Computed values

compound & symmetry & case & lab value & functional & remark & result \\
\hline
Ba1 P1 Pd1 & P$\bar{6}$m2 & (11$\bar{2}$0) surface, film thickness 10.4 Å & - & r²SCAN+SOC & doubtful: it includes the strain energy of another functional's geometry & surface formation energy 0.88 J m⁻² \\
Hg2 Mg1 S3 & Cmc2$_{1}$ & - & - & PET-MAD-S 1.6 (machine-learned potential) & - & elastic Debye temperature θ$_{D}$ 190.7 K \\
Al2 N1 Y6 & Fm$\bar{3}$m & - & - & HSE06 hybrid DFT & doubtful: it includes the strain energy of another functional's geometry & formation energy per atom -0.63 eV atom⁻¹ \\
Rh1 V1 & P2/m & (001) surface, film thickness 19.5 Å & - & GGA-PBEsol & - & work function Φ 4.85 eV \\
Ga1 Pd1 Y1 & Pnma & (001) surface, film thickness 15.0 Å & - & r2SCAN meta-GGA & - & surface formation energy 1.57 J m⁻² \\
Mn2B & I4/mcm & V substituting for Mn, 1 in 16 & - & SOGGA & - & density of states N(E) averaged over approximately E$_{F}$ ± 0.4 eV 0.945 states/eV per atom \\
Co1 Ge4 Ni7 & Pm & neutral V$_{\mathrm{Ge}}$ center (site 2 of 4), 24-atom supercell, referenced to the pure elements & - & PET-OMat-S (machine-learned potential) & - & energy of formation 1.95 eV \\
HfSnSe4 & P21/m & sheet, 2 layers & - & MS-B86bl & - & computed lowest direct bandgap 1.187 eV \\
MgTiIrGa & F-43m & (110) surface, 19.7 Å film & - & r²SCAN+D3(BJ)+SOC & doubtful: it includes the strain energy of another functional's geometry & surface formation energy 2.20 J m⁻² \\
Al3 Co2 Cu1 & P4/mmm & (110) surface, film thickness 6.0 Å & - & SOGGA & doubtful & largest on-site spin moment 0.652 μ_B \\
beta-mercury sulfide & F$\bar{4}$3m & - & HgS (F-43m): optical gap = 0.54 eV (film, absorption edge from transmission and reflection) & HISS & - & computed largest eigenvalue gap in the neighborhood of the Fermi level 0.810 eV; computed E$_{gap}$ (HOMO-LUMO) 0.810 eV \\
Ba2PbB6O12 & R-3 & Rb substituting for Ba, 1 in 4 & - & HSE06 hybrid DFT & doubtful: it includes the strain energy of another functional's geometry & ΔE$_{sub}$ 4.45 eV \\
HfTiTe4 & Imma & In substituting for Hf, 1 in 4 & - & GGA-PBEsol & - & ΔE$_{sub}$ 2.15 eV \\
Cd1 Cs1 Cu1 Se2 & Cmme & - & - & r²SCAN+rVV10 & - & cell volume per atom 28.8 A^3/atom \\
Ca1 In2 O6 Ti1 & R3 & neutral V$_{\mathrm{Ca}}$ center, simulation box of 40 atoms & - & DD-PBE0 & - & computed largest eigenvalue gap in the neighborhood of the Fermi level 2.828 eV; computed E$_{gap}$ (HOMO-LUMO) 1.028 eV; net magnetic moment of the simulation cell (spin only) 2 μ_B; largest on-site spin moment 0.387 μ_B \\
wolframite-type FeVO4 & P2/c & (001) surface, 7.1 Å film & - & HSE06 hybrid DFT & not the ground state & magnetic moment 0.83 μB/atom \\
Br2 Cs2 I4 Nb1 & I4/mmm & Fe$_{\mathrm{Nb}}$ center, 1 out of 4 & - & HSE06 hybrid DFT & - & density of states N(E) averaged over approximately E$_{F}$ ± 0.4 eV 0.166 states/eV per atom; spin polarisation near the Fermi level -22.99 %; net magnetic moment of the simulation cell (spin only) 3.003 μ_B; largest on-site spin moment 4.042 μ_B \\
SrRhSn & P4/nmm & neutral Sn vacancy, 24-atom cell, from the pure elements & - & HSE06 hybrid DFT & doubtful: it includes the strain energy of another functional's geometry & energy of formation 2.66 eV \\
Hf2PtS6 & P-3m1 & I substituting for S (site 3 of 3), 1 in 24 & - & HSE06+D3(BJ) & doubtful & net magnetic moment of the simulation cell (spin only) 0.500 μ_B; largest on-site spin moment 0.045 μ_B \\
Ni1 Sb1 Ti1 & F$\bar{4}$3m & (110) surface, film thickness 6.2 Å & - & HSE06 hybrid DFT & doubtful: it includes the strain energy of another functional's geometry & surface formation energy 1.30 J m⁻² \\
Cu5 La4 Y1 & P4/mmm & K$_{\mathrm{La}}$ center (14-fold site), 12.5% K-doped & - & vdW-DF-C09 & - & density of states N(E) averaged over approximately E$_{F}$ ± 0.4 eV 0.949 states/eV per atom \\
MgZnS2 & I-42d & (110) surface, 5.9 Å film & - & HISS & - & ionization potential 7.15 eV \\
Mo1 Se3 Te1 Zr1 & P3m1 & S$_{\mathrm{Se}}$ center (site 3 of 3), 1 out of 12 & - & PET-OMat-S (machine-learned potential) & doubtful: it includes the strain energy of another functional's geometry & ΔE$_{sub}$ -0.46 eV \\
Ti2MnSe6 & C2/m & - & - & r2SCAN meta-GGA & - & density of states N(E) averaged over approximately E$_{F}$ ± 0.4 eV 0.300 states/eV per atom; spin polarisation near the Fermi level 34.36 %; largest on-site spin moment 3.324 μ_B \\